DFT results

Ca₃Bi₄ intermetallic in No. 43, (111) slab
functional: DFT-r2SCAN
surface energy γ: 0.44 J/m^2

ditantalum nitride in No. 164, (011̄3) slab
functional: DFT-r2SCAN
vacuum work function: 3.97 eV

zirconium vanadium oxide Zr₁₅VO₃₂ in No. 1
functional: HSE06, on the structure from r²SCAN+U, of the electrons alone, at long wavelengths
optical birefringence: 0.067
refractive index: 2.140

alpha-hafnium oxide phosphate, wavelength: 248, thickness: 2000, diameter: 80, bias: 5, gap: HSE06, bands: semilocal, hole mobility: 1
functional: a device simulation on DFT inputs
remark: with an input set by hand
mobility μ_p of holes in the photodiode material: 1.0 cm2/V·s

β′-MoO3 in P21/c
functional: DFT-r2SCAN
mean atomic volume: 13.4 Å^3/atom
experiment: volume 13.34 Å³/atom (diffraction)

hafnium tantalum aluminum carbide HfTaAlC in No. 186, (101̄0) slab
functional: DFT-r2SCAN
vacuum work function: 4.03 eV

LiBSe2 in I-42d
functional: HSE06, on the structure from r²SCAN+rVV10, of the electrons alone, at long wavelengths
optical birefringence from the HSE06 hybrid functional: 0.006
refractive index n (HSE06): 2.385

digenite (Cu₉S₅)
functional: r²SCAN+rVV10
photon-energy span of the optically clear window above the lowest-lying plasmon mode: 0.00 eV
width of the spectral range with hyperbolic behavior: 0.17 eV
CIELAB chroma C*_ab: 6
lightness in CIE L*a*b* colour space: 63
CIE a*: -3
b*: 5